PBE0@PBE predicts that a neutral Te vacancy (3-fold site) in a sheet of Sb2SSeTe (20-atom cell) (remark: doubtful) has an electron affinity χ of 4.05 eV. PBE predicts that a (110) thin film of InAs (indium(III) arsenide) (about 9 Å thick) has an electron affinity χ of 4.12 eV. PBE predicts that a (010) slab of orthorhombic Ta2O5 (tantala) (space group Cmmm) (13.0 Å film) has an electron affinity χ of 4.52 eV. As measured, Ta2O5 (phase not stated) has an electron affinity of 3.3 eV. HSE03 predicts that a (110) thin film of InP (indium(III) phosphide) (about 8 Å thick) has an electron affinity χ of 3.74 eV. PBE+D3(BJ) gives a free-standing 2D crystal of tetragonal PbSnO2 (space group P4/nmm) (2 layers) an electron affinity χ of 3.57 eV. PBE+D3(BJ) predicts that a free-standing 2D crystal of hexagonal PbHgSeTe (space group P63mc) (2 layers) (remark: doubtful) has an electron affinity χ of 5.46 eV. PBEsol+D3(BJ) gives a free-standing 2D crystal of monoclinic BiSb3Se2Te4 (space group Cm) (2 layers) an electron affinity χ of 4.50 eV. HSE06@PBE gives a (001) slab of monoclinic GaNbO4 (gallium niobate) (space group C2/m) (6.3 Å film) an electron affinity χ of 2.51 eV. LDA gives a (100) slab of orthorhombic ordered In0.5Ga0.5Sb (space group Pmn21) (4.4 Å film) an electron affinity χ of 4.01 eV. PBEsol gives the (11-20) surface of CuPt-ordered InAlP2 (space group R3m) (6.0 Å film) an electron affinity χ of 4.94 eV. r2SCAN predicts that a (110) slab of zinc-blende silicon carbide (4.6 Å film, hydrogen-capped) has an electron affinity χ of 2.37 eV. PBEsol gives a (110) slab of cubic AlSb (aluminum antimonide) (space group F-43m) (10.9 Å film) an electron affinity χ of 4.43 eV. Measurements on it find an electron affinity of 3.6 eV ((110) face, photoelectric threshold minus the band gap). r2SCAN+D3(BJ) predicts that a (10-10) slab of wurtzite aluminum arsenide (space group P63mc) (14.0 Å film) has an electron affinity χ of 3.78 eV. In experiments on AlAs (zincblende, F-43m), the electron affinity is 3.5 eV (298 K). vdW-DF-C09 gives a (10-10) thin film of CdO (cadmium(II) oxide) (about 12 Å thick, with Mg for the outermost Cd) an electron affinity χ of 4.43 eV. PBE+D3(BJ) gives a free-standing 2D crystal of trigonal ordered InSe0.5S0.5 (space group P-3m1) (2 layers) an electron affinity χ of 4.76 eV. PBEsol predicts that a (111) slab of fluorite-type barium chloride (17.1 Å film) has an electron affinity χ of 1.65 eV.